According to r²SCAN, BaIn₂PbO₆ (R3̄, No. 148) has a softest optical mode frequency at q = 0 (negative if unstable) of 68.54 cm^-1.
According to SevenNet-0 (machine-learned potential), BaVNiP₂ (I4̄m2, No. 119) (+0.8% equibiaxial strain in (110)) (remark: without LO-TO splitting) has a highest phonon wavenumber at q = 0 (without LO–TO splitting) of 319 cm^-1.
At the GGA-PBEsol level, IrAuCu₂ (R3m, No. 160) shows a V/N of 13.7 Å³ per atom.
As measured, unstrained TiAl3 (phase not stated) has a band gap of 0 eV (metallic, no gap). According to r²SCAN, L12 titanium trialuminide (Pm3̄m, No. 221) (biaxially strained by +1% in the (001) plane, cell otherwise fixed) has a computed bandgap energy of 0.00 eV.
In the lab, unstrained PbTe (rocksalt, Fm-3m) shows a smallest direct gap of 0.32 eV (300 K, direct). At the HSE level, lead telluride (P6₃/mmc, No. 194) (-1.2% equibiaxial strain in (112̄0)) shows a computed min. direct gap of 0.411 eV.
At the r²SCAN level, ScIn₂Al (I4̄m2, No. 119) shows a N(E) within ~0.2 eV of EF of 0.526 states/eV per atom and a mean Fermi speed of 6.963 10⁵ m/s.
According to HSE, Ta₄NiCo (I422, No. 97) (+1% uniaxial strain parallel to [001]) has a N(E) within ~0.2 eV of EF of 0.733 states/eV per atom, an energy difference ΔE with respect to the unstrained lattice of 1.650 meV per atom and a uniaxial normal stress (compression negative) of 3.469 GPa.
At the PET-MAD-S 1.6 (machine-learned potential) level, A15 Ta₃Pt shows a Poisson's ratio (Voigt–Reuss–Hill average) of 0.407, a longitudinal wave velocity of the polycrystalline aggregate of 3.585 km/s, a transverse sound velocity vt of the polycrystalline aggregate of 1.422 km/s and a ΘD (elastic) of 186.2 K.
According to GGA-PBEsol, Ba₃MgTe₄ (Pm3̄m, No. 221) has a bulk modulus of 34 GPa.
At the PET-OMAD-S (machine-learned potential) level, Au2CuPS4 (I-4) shows a V/N of 19.0 Å³ per atom.
In experiments on unstrained VNi3 (I4/mmm), the volume is 11.14 Å³/atom (diffraction). According to HSE, D022 VNi₃ (-1.5% equibiaxial strain in (001)) has a V/N of 10.6 Å³ per atom.
According to r²SCAN, In4GaPAs4 (Imm2) (remark: without LO-TO splitting) has a highest phonon wavenumber at q = 0 (without LO–TO splitting) of 318 cm^-1.
According to MS1, Ca₃W₂N₆ (I4/mmm, No. 139) has a N(E) within ~0.4 eV of EF of 0.080 states/eV per atom.
At the HSE level, TaCu₃ (P4/mmm, No. 123) shows a formation energy from the elements of 0.46 eV/atom.
At the PBEsol+DMFT level, Co₅NiPt₃ (P31m, No. 157) shows a computed bandgap energy of 0.00 eV.
According to GGA-PBEsol, SrAu₂Sn (R3̄m, No. 166) has a bulk modulus of 52 GPa.
At the HSE06+D3 level, TiAs₂S₆ (R3, No. 146) (remark: without LO-TO splitting) shows a highest phonon wavenumber at q = 0 (without LO–TO splitting) of 428 cm^-1.
According to GGA-PBEsol, Ba₂CaS₃ (P3̄m1, No. 164) has a formation energy from the elements of -2.13 eV/atom.
According to r²SCAN, Pt2IrCu3 (P4/mmm) has a formation energy from the elements of 0.00 eV/atom.
At the GGA-PBEsol level, Rb₄Li₂BiSb (Amm2, No. 38) (-1.5% uniaxial strain parallel to [001]) shows a softest optical mode frequency at q = 0 (negative if unstable) of 41.98 cm^-1.
According to r²SCAN, CsPbBiCl₆ (P312, No. 149) (remark: without LO-TO splitting) has a highest phonon wavenumber at q = 0 (without LO–TO splitting) of 242 cm^-1.
At the MS2 level, InGa₂P₂Sb (Imm2, No. 44) shows a V/N of 24.5 Å³ per atom.
According to HSE, InB₃Sb₂As₂ (Amm2, No. 38) (-1.5% equibiaxial strain in (001)) has a V/N of 18.8 Å³ per atom.
At the PET-MAD-S 1.6 (machine-learned potential) level, Ba₂Cd₂Au₄ZnHg (C222, No. 21) shows a bulk modulus of 58 GPa.